compound & space group & case & observed & method & remark & net spin moment [μ_B/atom] \\
\hline
Co1 Cu1 F5 & Pnma & - & - & PBE+U & - & 0.0 \\
Fe1 S6 Ta3 & P6322 & -1% uniaxial strain along [0001] & - & PBEsol & - & 0.0 \\
Co1 Fe2 Ni1 & Pmm2 & - & - & PBE & - & 1.9 \\
Cr1 N3 Nb1 Zr1 & I4mm & +1% biaxial strain in the (001) plane & - & PBE & - & 0.0 \\
alpha-NaVO2 & - & - & - & r²SCAN & not the ground state & 0.5 \\
Al4 Co3 Ga3 & Im-3m & - & - & PBE & - & 0.0 \\
AgNi & P4/mmm & -2.4% uniaxial strain along [001] & - & r²SCAN & - & 0.2 \\
Ni4MnAg3 & I4/mmm & - & - & PBE & - & 0.7 \\
rhodochrosite (MnCO3) & R-3c & - & - & PBE+U & not the ground state & 1.0 \\
L10 NiFe & P4/mmm & -0.75% biaxial strain in the (001) plane & unstrained NiFe (alloy, Fm-3m): saturation moment per atom 1.64 μB (magnetic induction) & AM05 & - & 1.6 \\
Tl2Ni2Si2O7 & Ama2 & - & - & PBE+U & - & 0.3 \\
Cu1 Li1 Mn4 S8 & F-43m & - & - & r²SCAN & - & 1.0 \\
Eu3 Ga1 O1 & Pm-3m & - & - & PW91 & - & 4.4 \\
Cu1 Mn1 Sb1 & I-4m2 & -1.5% uniaxial strain along [100] & - & revTPSS & - & 0.0 \\
Cr3 Ge1 P1 & P-421m & - & - & MS2 & doubtful & 0.2 \\
MgVFeO4 & Cmcm & - & - & r²SCAN & - & 0.0 \\